Crystal, Symmetry, Case, Functional, Remark, Result, experiment
trigonal Tl2CuNiCl6, "P-3m1, No. 164", -, LDA, doubtful, formation energy -0.92 eV/atom, -
CrBi4Te7, C2/m, -1.6% biaxial strain in the (010) plane, PBEsol, -, lattice constant a 13.80 Å; lattice constant b 4.378 Å; lattice constant c 12.85 Å; density 7.871 g/cm³; mean distance to the nearest neighbour 2.920 Å; shortest distance from Te to its first shell of neighbours 2.670 Å, -
monoclinic Co3AlNi4, "P2/m, No. 10", -, PBEsol, -, mean distance from the Al site to its 12 nearest neighbours 2.491 Å, -
orthorhombic SrCaPb2Te4, "Cmmm, No. 65", -, HSEsol, -, calculated band gap 1.44 eV, -
trigonal Mn2Rh3Sb, "P-3m1, No. 164", biaxially strained by -3% in the (0001) plane, PBEsol, -, calculated band gap 0.00 eV, -
tetragonal Co3NiCu2, "P4mm, No. 99", -, PET-OMat-S (machine-learned potential), -, elastic constant C44 108.7 GPa; Poisson's ratio (Hill average) 0.307; longitudinal speed of sound in a polycrystal 5.480 km/s; transverse speed of sound in a polycrystal 2.892 km/s; elastic Debye temperature 430.7 K, -
tetragonal FeCo2PdN, "P4/mmm, No. 123", -, PET-OMat-S (machine-learned potential), -, shear modulus (Hill average) 82.24 GPa; Young's modulus (Hill average) 216.8 GPa; elastic constant C11 340.3 GPa; elastic constant C12 141.4 GPa; elastic constant C13 125.0 GPa; elastic constant C33 323.3 GPa, -
TiRh, P4/mmm, +1.5% uniaxial strain along [001], HSE06, "doubtful: the average over energy may be far from the value at the Fermi level itself, and can even change the other way", density of states within about 0.2 eV of the Fermi level 0.731 states/eV per atom, -
UNi5, F-43m, +1.5% biaxial strain in the (111) plane, r2SCAN, -, lattice constant a 6.733 Å; density 11.57 g/cm³; mean distance to the nearest neighbour 2.483 Å; shortest distance from U to its first shell of neighbours 2.771 Å; longest distance from U to its first shell of neighbours 2.938 Å; strain normal to the (111) plane -1.350 %, "unstrained UNi5 (F-43m): a = 6.796 Å (single crystal, single-crystal diffraction); unstrained UNi5 (face-centered cubic, F-43m): density = 11.31 g/cm³"
monoclinic SbP3Se6, "P2_1/m, No. 11", -, N12-SX, -, calculated band gap 0.61 eV, -
tetragonal AlNb4Mo5, "P4/mmm, No. 123", -, PBEsol, -, density of states within about 0.2 eV of the Fermi level 0.933 states/eV per atom, -
tetragonal HfPd6Sn, "P4/mmm, No. 123", cell parameters taken from HfRh6Sn, vdW-DF2, -, density of states within about 0.2 eV of the Fermi level 0.181 states/eV per atom, -
BaSr2Ti3O9, P4/mmm, "+1% biaxial strain in the (100) plane, other dimensions held", HSE06, -, calculated smallest direct gap 3.395 eV, -
tetragonal Ti5W4Ir, "P4/mmm, No. 123", -, HSE06, -, formation energy -0.11 eV/atom, -
natrochalcite-type RbH3Cu2S2O10, -, cell parameters taken from KH3Cu2S2O10, PBEsol, -, hole mass (harmonic mean over directions) 3.583 m_e; largest spin moment on one atom 0.651 μB, -
tetragonal PdIn2, "I4/mcm, No. 140", -, MACE-MPA-0 (machine-learned potential), -, elastic constant C44 22.46 GPa; highest zone-centre vibration of the computed cell 178.8 cm⁻¹; Poisson's ratio (Hill average) 0.334; longitudinal speed of sound in a polycrystal 3.386 km/s; transverse speed of sound in a polycrystal 1.690 km/s; elastic Debye temperature 204.2 K, -
hexagonal W2TiS6, "P-6m2, No. 187", -, MS1, -, density of states within about 0.2 eV of the Fermi level 0.153 states/eV per atom, -
triclinic C18H10Cl2O2S2, "P-1, No. 2", -3.6% [100] uniaxial strain, HSE06+D3(BJ), -, calculated smallest direct gap 1.982 eV, "unstrained C18H10Cl2O2S2 (P-1): optical gap = 2.08 eV (295 K, optical spectroscopy)"
hexagonal SrAuAs, "P-6m2, No. 187", -, PET-OMAD-S (machine-learned potential), -, formation energy -0.89 eV/atom, -
cubic Zr3InN, "Pm-3m, No. 221", "ε = -3% along [001], all other strain components zero", HSE06, -, calculated band gap 0.00 eV, -
tetragonal MnPt3Ni12, "P4/mmm, No. 123", -, r2SCAN, -, volume 11.7 Å³/atom, -
Ba3SSe2, Immm, +1.5% shear strain between [001] and [100], DD-r2SCANH, -, calculated smallest direct gap 3.652 eV, -
tetragonal Si3Ge7, "I-4m2, No. 119", +1.6% [100] uniaxial strain, HSE06, -, volume 22.1 Å³/atom, -
rhombohedral YSc2Ga2N5, "R3m, No. 160", -, PET-OMAD-S (machine-learned potential), -, formation energy -1.22 eV/atom, -